DFT results

At the r²SCAN+U level, Ni5Ti3O12 [R3] (remark: the magnetic order is undecided) shows a largest atomic moment of 1.69 μB, a magnetisation of 0.24 T and a lead of parallel spins over the best other order of 0.0 meV per magnetic atom.

According to r²SCAN+U, kamiokite (Fe2Mo3O8) has a largest atomic moment of 3.45 μB, a magnetisation of 0.00 T and a lead of parallel spins over the best other order of -8.3 meV per magnetic atom. Experimentally, it has an ordered moment of 4.61 μB (hexagonal polar, for Fe, 1.7 K, neutron powder diffraction).

According to r²SCAN+U, PbMnO3 [R3m] has a largest atomic moment of 2.61 μB, a magnetisation of 0.53 T, a size of the spin polarisation at Fermi level of 76 % and a lead of parallel spins over the best other order of 16 meV per magnetic atom.

At the optB86b-vdW level, Ba4InO [Cmcm] shows a largest atomic moment of 0.05 μB, a magnetisation of 0.05 T and a size of the spin polarisation at Fermi level of 33 %.

According to r²SCAN, Sc3Te2Se [R-3m] (remark: the magnetic order is undecided) has a largest atomic moment of 0.12 μB, a magnetisation of 0.03 T, a size of the spin polarisation at Fermi level of 1 % and a lead of parallel spins over the best other order of 2 meV per magnetic atom.

According to HSE06, MnAl3Sb3Se [Pmm2] has a largest atomic moment of 4.42 μB, a magnetisation of 0.00 T and a lead of parallel spins over the best other order of -17 meV per magnetic atom.

At the r²SCAN+rVV10 level, O3-NaVS2 (remark: the magnetic order is undecided) shows a largest atomic moment of 1.78 μB, a magnetisation of 0.33 T and a lead of parallel spins over the best other order of 1 meV per magnetic atom.

According to r²SCAN+U, NiMn4O5 [I4/m] has a largest atomic moment of 4.22 μB, a magnetisation of 0.00 T and a lead of parallel spins over the best other order of -76 meV per magnetic atom.

According to r²SCAN, MnAl6C4 [P-3m1] has a largest atomic moment of 4.01 μB, a magnetisation of 0.00 T, a size of the spin polarisation at Fermi level of 0.00 % and a lead of parallel spins over the best other order of -77 meV per magnetic atom.

According to r²SCAN+U, Cs5NiO4 [P21/c] (remark: the magnetic order is undecided) has a largest atomic moment of 1.82 μB, a magnetisation of 0.12 T and a lead of parallel spins over the best other order of 0.0 meV per magnetic atom.

At the r²SCAN+rVV10 level, KTl3Mn2Sn2Te8 [P222] shows a largest atomic moment of 4.40 μB, a magnetisation of 0.00 T and a lead of parallel spins over the best other order of -15 meV per magnetic atom.

At the r²SCAN level, L21 Co2TaAl shows a largest atomic moment of 1.18 μB, a magnetisation of 0.45 T, a size of the spin polarisation at Fermi level of 100 % and a lead of parallel spins over the best other order of 131 meV per magnetic atom. In experiments on it, the ordered moment is 0.75 μB (for Co) and the saturation moment per atom is 0.375 μB (L2_1).

At the r²SCAN+U+rVV10 level, RbFeSiO4 [P21] shows a largest atomic moment of 3.81 μB, a magnetisation of 0.00 T and a lead of parallel spins over the best other order of -7 meV per magnetic atom.

According to r²SCAN+U, NaFe2V3O8 [P43212] has a largest atomic moment of 3.73 μB, a magnetisation of 0.31 T and a lead of parallel spins over the best other order of -162 meV per magnetic atom.

According to r²SCAN+U, LiBa4CrRe2O12 [R-3m] has a largest atomic moment of 2.32 μB, a magnetisation of 0.04 T, a size of the spin polarisation at Fermi level of 100 % and a lead of parallel spins over the best other order of 18 meV per magnetic atom.

According to r²SCAN+U, Ca8Cr3IrV4O24 [P-1] has a largest atomic moment of 2.31 μB, a magnetisation of 0.00 T and a lead of parallel spins over the best other order of -19.7 meV per magnetic atom.

According to r²SCAN, Co7Ni8Ga [Pmm2] has a largest atomic moment of 2.04 μB, a magnetisation of 1.20 T, a size of the spin polarisation at Fermi level of 60 % and a lead of parallel spins over the best other order of 6 meV per magnetic atom.

According to r²SCAN, Gd2Cu2O5 [Pbam] has a largest atomic moment of 6.88 μB, a magnetisation of 0.00 T and a lead of parallel spins over the best other order of -60 meV per magnetic atom.

According to r²SCAN, Tm8CAs6 [Fm-3m] (remark: 4f moments left out) has a largest atomic moment of 0.02 μB and a size of the spin polarisation at Fermi level of 8 %.

At the r²SCAN level, LiMoN2 [R3m] (remark: the magnetic order is undecided) shows a largest atomic moment of 0.12 μB, a magnetisation of 0.10 T, a size of the spin polarisation at Fermi level of 33 % and a lead of parallel spins over the best other order of 2 meV per magnetic atom.

At the r²SCAN level, K6SrBi [P4/nmm] (remark: the magnetic order is undecided) shows a largest atomic moment of 0.04 μB, a magnetisation of 0.01 T and a size of the spin polarisation at Fermi level of 7 %.

According to r²SCAN, SrFe4O7 [P-31c] has a largest atomic moment of 3.80 μB, a magnetisation of 0.00 T and a lead of parallel spins over the best other order of -412 meV per magnetic atom.

According to r²SCAN+rVV10, Mg3VS4 [P4/mmm] has a largest atomic moment of 2.44 μB, a magnetisation of 0.00 T and a lead of parallel spins over the best other order of -92 meV per magnetic atom.

According to r²SCAN+U, PbCoSiO4 [Cc] has a largest atomic moment of 2.50 μB, a magnetisation of 0.00 T and a lead of parallel spins over the best other order of -2 meV per magnetic atom.

According to r²SCAN, Cs5Ga2 [P4/mmm] (remark: the magnetic order is undecided) has a largest atomic moment of 0.05 μB, a magnetisation of 0.01 T and a size of the spin polarisation at Fermi level of 5 %.

According to r²SCAN, ErFe2B2C [I4/mmm] (remark: 4f moments left out) has a largest atomic moment of 2.26 μB, a magnetisation of 0.00 T, a size of the spin polarisation at Fermi level of 0.00 % and a lead of parallel spins over the best other order of -53 meV per magnetic atom.

According to r²SCAN, Ca2Nb2O6F [I4122] has a largest atomic moment of 0.25 μB, a magnetisation of 0.08 T and a size of the spin polarisation at Fermi level of 100 %.

At the r²SCAN+U level, Pb2CrOsO6 [R-3] shows a largest atomic moment of 2.33 μB, a magnetisation of 0.00 T and a lead of parallel spins over the best other order of -186 meV per magnetic atom.

According to SCAN, NaRuO2 [C2/m] (remark: the magnetic order is undecided) has a largest atomic moment of 0.64 μB, a magnetisation of 0.27 T and a size of the spin polarisation at Fermi level of 100 %.

According to r²SCAN, ZnCoS2 [P-4m2] has a largest atomic moment of 2.27 μB, a magnetisation of 0.00 T and a lead of parallel spins over the best other order of -128 meV per magnetic atom.

At the r²SCAN level, rutile NiO2 shows a largest atomic moment of 0.29 μB, a magnetisation of 0.18 T, a size of the spin polarisation at Fermi level of 66 % and a lead of parallel spins over the best other order of 7 meV per magnetic atom.

According to r²SCAN, NiCrTiS4 [Imma] has a largest atomic moment of 2.70 μB, a magnetisation of 0.19 T, a size of the spin polarisation at Fermi level of 76 % and a lead of parallel spins over the best other order of 12 meV per magnetic atom.